First-principles data

## ordered InTe₀.₅Se₀.₅ in #164, 2D sheet, 1 layer thick
rMS-RPBEl results
remark: doubtful
electron affinity (EA): 3.90 eV

## HfPt4Se10 in P-3m1, neutral Se interstitial, 45-atom cell
rev-vdW-DF2 results
density of states within about 0.4 eV of the Fermi energy: 0.224 states/eV per atom

## Gd₂CCl in #166, (11-20) surface, 7.3 Å thick
r2SCAN meta-GGA results
WF: 2.52 eV

## InAl2N3 in Imm2, (010) surface, 14.6 Å film
HISS results
remark: doubtful: it includes the strain energy of another functional's geometry
E_surf: 2.39 J/m^2

## Ba2PtSi in R3m
r²SCAN+SOC results
density of states within about 0.4 eV of the Fermi energy: 0.738 states/eV per atom

## ordered Sr₀.₅Ca₀.₅Y₂O₄ in #216
DFT (PBEsol) results
mh* (harmonic average over directions): 1.555 m_e
modulus of rigidity (Hill average): 44.12 GPa
modulus of elasticity (Hill average): 117.8 GPa
highest phonon frequency at q = 0 for the cell used in the calculation: 560.9 cm⁻¹
enthalpy of mixing ΔH_mix from the Fd-3m end members SrY₂O₄ and CaY₂O₄: 2.175 meV/atom
Poisson's ratio (Voigt–Reuss–Hill average): 0.335

## Pb2ZrTiO6 in Cm, Y substituting for Zr, 1 in 4
r2SCAN meta-GGA results
substitution energy: 2.78 eV

## Ag2CuAsO4 in P1, Hg substituting for Ag (8-fold site), 1 in 10
r²SCAN+D3(BJ) results
substitution energy: -0.15 eV

## Zn2PN3 in Cmc21, Se substituting for P, 1 in 6
r²SCAN+rVV10 results
remark: doubtful
calculated widest DOS gap near the Fermi level EF: 1.173 eV
experimental value: undoped Zn2PN3 (Cmc21): band gap 3.7 eV (powder, diffuse reflectance)

## L10 PtV, (101) surface, 11.0 Å thick
DFT (PBEsol) results
WF: 5.11 eV

## Hg₂CdTe₃ in #9, (010) surface, 20.7 Å thick
HSE06 hybrid DFT results
calculated Eg: 0.92 eV

## Sn₃AuPd₄Ba₂ in #115, Si_Sn center (5-fold site), doped with 8.33% silicon
r²SCAN+SOC results
density of states within about 0.4 eV of the Fermi energy: 0.500 states/eV per atom

## Pt₄La₄Sr in #87
DFT (PBEsol) results
elastic modulus C33: 125.1 GPa
elastic modulus C44: 14.73 GPa
Poisson's ratio (Voigt–Reuss–Hill average): 0.327
aggregate compressional wave velocity VP: 3.028 km/s
polycrystalline shear wave velocity: 1.535 km/s
θD from the mean sound velocity: 165.8 K

## delafossite GaCuO₂, S_O center, doped with 12.5% sulfur
DSH results
calculated widest DOS gap near the Fermi level EF: 3.104 eV
calculated energy gap between occupied and unoccupied states: 3.104 eV
experimental value: undoped GaCuO2 (R-3m): band gap 2.55 eV (powder, optical absorption)

## HfTeHI in #160, neutral Te_I center, simulation box of 28 atoms
DFT-LDA results
calculated widest DOS gap near the Fermi level EF: 1.369 eV
calculated energy gap between occupied and unoccupied states: 0.000 eV

## TiS₃ in #11, Cu_Ti center, on 1 of 8 sublattice sites
optPBE-vdW results
remark: doubtful: the moment doesn't fit the electron count, so bands are partly filled on this k-mesh
total spin moment per cell: 0.525 μ_B
largest local magnetic moment (spin contribution): 0.058 μ_B

## Au₅Pt in #65, (010) surface, 17.9 Å thick
HSE06 hybrid DFT results
remark: doubtful: the k-mesh, or the interpolation on it, may be too coarse
density of states within about 0.2 eV of the Fermi energy: 0.225 states/eV per atom

## ordered Hf₂.₅Zr₀.₅C₂N in #156, P_C center (site 1 of 4), on 1 of 16 sublattice sites
HSE06 hybrid DFT results
density of states within about 0.4 eV of the Fermi energy: 0.145 states/eV per atom

## In₃Pt₂La₃ in #189
PET-OMat-S (machine-learned potential) results
average volume per atom: 26.9 Å³ per atom

## Al₃Ru₂ in #139, Ti_Ru center, on 1 of 10 sublattice sites
DFT (PBEsol) results
substitution energy: 0.95 eV

## PdMoTi₂ in #225, (110) surface, 6.6 Å thick
EV93 results
calculated Eg: 0.00 eV

## MoTa₄ in #166, (0001) surface, 4.7 Å thick
PBEsol+DMFT results
highest long-lived on-site d-electron moment in the paramagnetic (PM) phase: 0.138 μ_B
maximum equal-time d-shell moment: 1.761 μ_B
quasiparticle mass renormalisation: 1.024

## MAX-phase GaMo₂C, Ag_Mo center, doped with 6.25% silver
r²SCAN+SOC results
density of states within about 0.4 eV of the Fermi energy: 0.520 states/eV per atom

## GeSH₂ in #8, neutral S_Ge center, simulation box of 36 atoms
r2SCAN meta-GGA results
total spin moment per cell: 2 μ_B
largest local magnetic moment (spin contribution): 0.517 μ_B